## orthorhombic Ge1 O4 Zr1 (space group Cmmm)
HSE06@PBE results
calculated lowest direct band-gap energy E$_{dir}$: 3.227 eV

## monoclinic Mo1 Nb1 W2 (space group C2/m), C2/m-type order, 44% pairs of dissimilar atoms
SCAN results
remark: doubtful: it includes the strain energy of another functional's geometry
energy relative to the P2/m ordering: -0.385 meV atom⁻¹

## monoclinic Fe3 N1 Ru1 (space group C2)
PET-OMat-S (machine-learned potential) results
enthalpy of formation: 0.20 eV/atom

## tetragonal ordered Hf$_{0.5}$Ti$_{0.5}$N (space group P4/mmm)
DFT (PBE) results
volume per atom: 10.8 Å^3/atom

## AlB3N4 (space group Imm2), at 1.5 GPa
DFT (LDA) results
remark: doubtful
direction-averaged hole mass m$_h$ (harmonic mean): 1.107 m_0

## MoReSe4 (space group P-6m2)
MACE-MPA-0 (machine-learned potential) results
remark: doubtful: it includes the strain energy of another functional's geometry
enthalpy of formation: -0.35 eV/atom

## orthorhombic ordered Ba$_{0.5}$Sr$_{0.5}$ZrO$_3$ (space group Pmm2), uniaxial [001] strain of -2.4%
DFT (LDA) results
conduction-band effective mass: 0.47 m_0

## monoclinic Al1 Ga5 P6 (space group Cm), (001) in-plane biaxial strain of +1.5%
DFT (PBEsol) results
direction-averaged hole mass m$_h$ (harmonic mean): 0.280 m_0
strain energy: 4.228 meV atom⁻¹
direction-averaged in-plane stress σ$_{ip}$ (positive for tension): 2.311 GPa

## rhombohedral Au1 Cu1 Ni4 Sn2 (space group R$\bar{3}$m)
BLYP results
volume per atom: 15.2 Å^3/atom

## rhombohedral N5 Ti2 V1 Zr2 (space group R$\bar{3}$m), (0001)-plane biaxial strain: +1.6%, cell clamped out of plane
DFT (PBEsol) results
DOS near E$_F$ (about ±0.2 eV): 0.501 states/eV per atom
strain energy: 9.855 meV atom⁻¹
direction-averaged in-plane stress σ$_{ip}$ (positive for tension): 9.628 GPa

## tetragonal ordered Ge$_{0.5}$Si$_{0.5}$O$_2$ (space group I4$_1$/amd)
CHGNet 0.3.0 (machine-learned potential) results
volume per atom: 9.5 Å^3/atom

## anatase HfO$_2$ (space group I4$_1$/amd)
GW (G₀W₀@PBE) results
calculated lowest direct band-gap energy E$_{dir}$: 6.636 eV
experiment: HfO2 (monoclinic, P21/c): smallest direct gap 5.61 eV (powder, 300 K, diffuse reflectance)